First-principles data

| compound | symmetry | case | theory | atomic volume [A^3/atom] | measured |
|---|---|---|---|---|---|
| InAlSe3 | P63/mmc | - | DFT-PBE | 25.1 | - |
| hexagonal Hf3Pt | P63/mmc, hexagonal | - | SevenNet-0 (machine-learned potential) | 20.0 | - |
| Li2HfO3 | C2/m | - | PET-OMat-S (machine-learned potential) | 10.3 | - |
| tetragonal Ba2ZrPbO6 | P4/mmm, tetragonal | -1.5% biaxial strain in the (001) plane | PET-OMAD-S+D3(BJ) (machine-learned potential) | 14.6 | - |
| orthorhombic Na9Ga4 | Cmcm, orthorhombic | - | DFT-r2SCAN | 25.8 | - |
| orthorhombic KLaRu2O6 | Amm2, orthorhombic | - | DFT-r2SCAN | 12.2 | - |
| cubic Hf3GeO8 | Pm-3m, cubic | - | DFT-r2SCAN | 10.3 | - |
| NaBaHfBiO6 | I-4m2 | - | DFT-PBE | 14.6 | - |
| orthorhombic ordered Ta0.6Nb0.4N | Amm2, orthorhombic | +0.5% biaxial strain in the (001) plane | DFT-r2SCAN | 10.9 | - |
| tetragonal magnesium tantalate | P42/mnm, tetragonal | +2.4% uniaxial strain along [001] | DFT-PBEsol | 11.5 | unstrained MgTa2O6 (P42/mnm): volume 11.38 Å³/atom (diffraction) |
| Cd4S2SeTe | R3m | -1% biaxial strain in the (0001) plane | Stillinger-Weber (force field) | 27.2 | - |
| monoclinic Mg6As2BiSb | C2, monoclinic | - | SevenNet-l3i5 (machine-learned potential) | 27.4 | - |